First-principles data

## Hf3O8W (space group Pmmm), biaxially strained by +2% in the (001) plane
PBEsol results
volume: 10.6 Å³/atom

## gamma-Ag5Zn8
PBEsol results
volume: 15.1 Å³/atom
experiment: volume = 15.62 Å³/atom (diffraction)

## Mg3PSb (space group P3m1), at 6 GPa
PET-MAD-S 1.6+D3(BJ) (machine-learned potential) results
volume: 20.2 Å³/atom

## O4TiZr (space group P2/c)
MACE-MPA-0 (machine-learned potential) results
volume: 13.4 Å³/atom

## O2PbSeZr (space group P4mm), biaxially strained by -2% in the (100) plane
PET-OMAD-S (machine-learned potential) results
volume: 18.7 Å³/atom

## InGaSb2 (space group P3m1)
optB88-vdW results
volume: 32.9 Å³/atom

## BaN8Si6 (space group Imm2)
PBEsol results
volume: 12.0 Å³/atom

## BN (space group P-6m2)
rev-vdW-DF2 results
volume: 8.8 Å³/atom
experiment: BN (F-43m): volume = 5.91 Å³/atom (diffraction)

## C4Hf3Nb3 (space group P3m1), at a pressure of 8 GPa
MACE-MPA-0 (machine-learned potential) results
volume: 13.7 Å³/atom

## Chevrel-phase LiMo6Se8 (space group R-3), uniaxial strain ε = +2% along [1-100]
PET-OMat-S (machine-learned potential) results
volume: 21.1 Å³/atom

## Ba3O9SnZr2 (space group Cmmm), at a pressure of 10 GPa
PBE results
volume: 14.1 Å³/atom

## O9Pb3SnTi2 (space group P4mm)
PBEsol results
volume: 12.9 Å³/atom